SG4 gives FrCdCl<sub>3</sub> [Pm-3m] (shear strain of +0.75% between the [110] and [001] directions) a static dielectric constant of 11.7. r2SCAN gives Na<sub>2</sub>BeGeSe<sub>3</sub>S [P1] a static dielectric constant of 9.3. r2SCAN gives lithium aluminum selenide (LiAlSe₂) [I4̄2d] (using the LiAlS₂ cell parameters) a static dielectric constant of 6.5. r2SCAN gives CsRbH<sub>4</sub>N<sub>2</sub> [Pm] a static dielectric constant of 19.8. PBEsol gives RbCsAuBi [Ama2] (remark: doubtful) a static dielectric constant of 14.0. r2SCAN+D4 gives Be<sub>4</sub>SO<sub>3</sub> [P-43m] a static dielectric constant of 9.2. r2SCAN+D3(BJ) gives Sc3YO6 [R-3] a static dielectric constant of 16.6. PBEsol predicts that BiGaO<sub>3</sub> [Cm] (at 9 gigapascals) (remark: doubtful: two programs disagree under PBEsol) has a static dielectric constant of 143.1. PBEsol predicts that Na2PbSnCl6 [R3] (-2% uniaxial strain along [0001]) has a static dielectric constant of 18.6. r2SCAN predicts that Ba4SSe3 [Cmmm] (+2.4% biaxial strain in the (100) plane) has a static dielectric constant of 13.9. r2SCAN predicts that BaAl<sub>2</sub>O<sub>4</sub> [Ama2] (+1% (001) biaxial strain) has a static dielectric constant of 10.6. PBEsol gives RbTl<sub>2</sub>NbSe<sub>4</sub> [I-42m] a static dielectric constant of 15.4. PBEsol gives Ca2AlNbO6 [I4/m] a static dielectric constant of 30.8. Experimentally, Ca2AlNbO6 (P21/c) has a static permittivity of 27 (ceramic, at 7.02 GHz). PBEsol predicts that Sn<sub>2</sub>TaNbO<sub>7</sub> [Cm] (+1% uniaxial strain parallel to [001]) has a static dielectric constant of 39.2. PBEsol predicts that cubic CaSiO3 perovskite [Pm-3m] (+3% biaxial strain in the (110) plane) has a static dielectric constant of 32.4. Experiment gives unstrained CaSiO3 (wollastonite, P-1) a static permittivity of 6. r2SCAN predicts that LiZnPO4 [I-4] has a static dielectric constant of 5.5. PBEsol gives InAl<sub>2</sub>N<sub>3</sub> [I-4m2] (biaxially strained by +1% in the (001) plane, cell otherwise fixed) a static dielectric constant of 10.4. r2SCAN gives Sr<sub>2</sub>Ga<sub>2</sub>Al<sub>2</sub>TeS<sub>7</sub> [Cm] a static dielectric constant of 9.3. r2SCAN+D3(BJ) predicts that LaSc<sub>2</sub>LuO<sub>6</sub> [P3m1] (lattice parameters set to LaY<sub>2</sub>LuO<sub>6</sub> values) has a static dielectric constant of 36.0. LDA predicts that Be<sub>4</sub>Se<sub>3</sub>O [P-43m] (ε = +2% along [110], all other strain components zero) has a static dielectric constant of 9.8. PBEsol gives CsAgMgTe<sub>2</sub> [I-4m2] (ε = +3% along [100], all other strain components zero) a static dielectric constant of 11.3. r2SCAN+D3(BJ)-ATM gives zinc-blende AlP [F-43m] (+1.2% uniaxial strain parallel to [111]) a static dielectric constant of 9.5. Experiment gives unstrained AlP (zincblende, F-43m) a static permittivity of 9.8 (298 K). PBEsol gives Li2CaOTe [P4/mmm] a static dielectric constant of 23.8. r2SCAN gives CsLi<sub>2</sub>ScBr<sub>6</sub> [R-3] a static dielectric constant of 7.4. PBEsol gives Ba<sub>2</sub>SF<sub>2</sub> [P-3m1] a static dielectric constant of 10.1. r2SCAN predicts that CsLiTiF<sub>6</sub> [P312] has a static dielectric constant of 6.3. PBEsol predicts that LiO [P42/mnm] (at 6 GPa) has a static dielectric constant of 7.1. PBEsol predicts that Sr<sub>4</sub>PbSe<sub>5</sub> [I4/m] has a static dielectric constant of 21.9. r2SCAN predicts that RbK₄AuAs₂ [R3̄m] has a static dielectric constant of 13.0. r2SCAN gives CaC<sub>2</sub>N<sub>2</sub>Se<sub>2</sub> [C2/c] a static dielectric constant of 8.0. PBEsol predicts that Cd2TiSe2S2 [Fmm2] (on the lattice of Cd2SnSe2S2) has a static dielectric constant of 13.2. r2SCAN+D4 predicts that BaSiO3 [R-3m] (-4.5% uniaxial strain along [1-100]) has a static dielectric constant of 22.0. In the lab, unstrained BaSiO3 (P212121) shows a static permittivity of 11.1 (polycrystal, 92.4% dense, Hakki-Coleman resonator).